Computed values

With HSEsol, we obtain for the (010) Ge3SSeTe surface in No. 8 (10.0 Å thin film) a calculated band gap of 1.10 eV.
With HSE06@PBE, we obtain for ZnAlGaSe4 in No. 82 a calculated band gap of 2.70 eV.
With DFT-PBE, we obtain for the (11-20) GaAlO3 surface in No. 148 (4.9 Å thin film) a calculated band gap of 2.11 eV. Measurements on GaAlO3 (alloy, R-3c) find a band gap of 6.45 eV (film, XPS energy-loss onset).
With PBE+rVV10L, we obtain for the (110) surface plane of sodium lanthanum oxide (NaLaO2) in No. 141 (10.2 Å thin film) a calculated band gap of 1.80 eV.